Calculated properties

At the HSE06 hybrid DFT level, CsCl-type IrGa [Pm3̄m, #221] shows a calculated band gap of 0.00 eV.
At the HSE06 hybrid DFT level, TiPdCuAu [I4̄m2, #119] shows a calculated band gap of 0.00 eV.
At the BEEF-vdW level, ZrSeTe [P3̄m1, #164] shows a calculated band gap of 0.00 eV.
At the HSEsol+SOC level, W₃Te [Pm3̄n, #223] (in the Nb₃Te lattice) shows a calculated band gap of 0.00 eV.
According to BLYP, molybdenum phosphide [P6̄m2, #187] ((112̄0) in-plane biaxial strain of +2%) has a calculated band gap of 0.00 eV. Experiment gives unstrained MoP (P-6m2) a band gap of 0 eV (a metal, no gap).
According to DFT (PBEsol), Na2Hf3ZrN6 [Cm] has a calculated band gap of 1.82 eV.
At the N12 level, LaAuO2 [R-3m] (+1.5% biaxial strain in the (0001) plane) shows a calculated band gap of 2.64 eV.
At the HSE06 hybrid DFT level, RbNa₂Sc₃S₆ [Cm, #8] (in the RbNa₂Sc₃Se₆ lattice) (remark: doubtful: a control may not isolate what it is meant to, or may not be quite as described) shows a calculated band gap of 3.18 eV.
According to HSE06 hybrid DFT, bismuth niobate [I4₁/a, #88] has a calculated band gap of 4.13 eV. Experiment gives BiNbO4 (phase not stated) a band gap of 3.5 eV.
At the HISS+SOC level, Zr₂Al₃ [P4/m, #83] shows a calculated band gap of 0.00 eV.
According to r2SCAN-L, lead dioxide [C2/m, #12] (under uniaxial strain of +1% in the [010] direction) has a calculated band gap of 0.00 eV. Measurements on unstrained PbO2 (β, P42/mnm) find an optical gap of 1.7 eV.
At the WC level, HfNb2C [Cmmm] shows a calculated band gap of 0.00 eV.
At the HSE03+SOC level, BaRhAg₂ [R3̄m, #166] shows a calculated band gap of 0.00 eV.
According to r2SCAN meta-GGA, wurtzite gallium phosphide has a calculated band gap of 1.74 eV. Measurements on GaP (P63mc) find a band gap of 2.19 eV (nanostructure, film, 10 K, photoluminescence excitation).
According to HSE06 hybrid DFT, Hf₃GeO₈ [C2/m, #12] has a calculated band gap of 4.08 eV.
At the LAK level, tantalum diarsenide [P6₂22, #180] (10 GPa) shows a calculated band gap of 0.00 eV.
According to mBJ, Ca₄MgTe₅ [Immm, #71] (under biaxial strain of +2% in the (001) plane, other dimensions fixed) has a calculated band gap of 2.23 eV.
According to DD-RSH-CAM, Au₂ZnSiS₂Se₂ [C2, #5] has a calculated band gap of 1.72 eV.
At the DFT (PBEsol) level, NaGaSe₂ [R3̄m, #166] shows a calculated band gap of 0.49 eV.
According to HSE06 hybrid DFT, V₄AgCuC₂ [P6̄m2, #187] has a calculated band gap of 0.00 eV.
According to M06, Mg₅ZnO₆ [P2/m, #10] has a calculated band gap of 6.45 eV.
At the HISS+SOC level, tetragonal barium titanate [P4mm, #99] ((110) in-plane biaxial strain of -2.4%) shows a calculated band gap of 4.01 eV. Measurements on unstrained BaTiO3 (perovskite, P4mm) find a band gap of 3.22 eV.
According to HSE03, NaNbS2 [P-6m2] has a calculated band gap of 0.86 eV.
According to HSE06 hybrid DFT, ScSeO₃Cl [P2₁/m, #11] has a calculated band gap of 5.63 eV.
According to HSE06 hybrid DFT, magnesium cyanamide [R3̄m, #166] has a calculated band gap of 5.15 eV.
According to r2SCAN meta-GGA, Ta₂Hf₂Ru [I4/mmm, #139] has a calculated band gap of 0.00 eV.
According to HSE12s, VGaRu2 [P4/mmm] has a calculated band gap of 0.00 eV.
According to WC, Pb₂SnSSe₂ [P3̄m1, #164] ((101̄0) in-plane biaxial strain of +1%) has a calculated band gap of 0.00 eV.
At the DFT-LDA level, In₃AlPAs₃ [Pmm2, #25] (1 GPa) shows a calculated band gap of 0.39 eV.
According to DFT-LDA, Mg₂Cd₃S₄Te [R3m, #160] has a calculated band gap of 0.24 eV.
At the rev-vdW-DF2 level, Sn₂GePb₅ [R3m, #160] shows a calculated band gap of 0.00 eV.
According to HSE06 hybrid DFT, Zr₄Rh₄BiSb₃ [P4̄3m, #215] has a calculated band gap of 1.49 eV.